Calculated properties

PBE+D3(BJ) run on Sb2S3 (C2/m) finished: formation energy = -0.35 eV atom⁻¹; vs measured: Sb2S3 (amorphous): formation enthalpy = -151 kJ/mol (298 K, orange form)
SevenNet-l3i5 (machine-learned potential) run on fluorite-type TiH2 finished: formation energy = -0.49 eV atom⁻¹; vs measured: formation enthalpy = -0.497 eV/atom (cubic, 298 K)
PET-MAD-S 1.6 (machine-learned potential) run on Ag9GaSn2 (P-3m1) finished: formation energy = 0.04 eV atom⁻¹
PET-OMAD-S (machine-learned potential) run on In3AlB2N6 (P31m) finished: formation energy = -0.19 eV atom⁻¹
PBE+rVV10L run on ordered Ta0.5Nb0.5Se0.25S0.75Te, nanosheet finished: WF = 5.11 eV
PET-OMat-S (machine-learned potential) run on omega-phase Ti finished: mean atomic volume = 17.1 A^3/atom; vs measured: Ti (P63/mmc): volume = 17.64 Å³/atom (diffraction)
DFT-PBE run on MnSiN2 (Pna2_1), Ga on the Si site, substituted fraction x = 1/8 finished: substitution energy = 2.44 eV
DFT-PBE run on K3P (P6_3/mmc), (0001) surface plane, 10.1-Å-thick slab finished: E_vac − E_CBM = 1.84 eV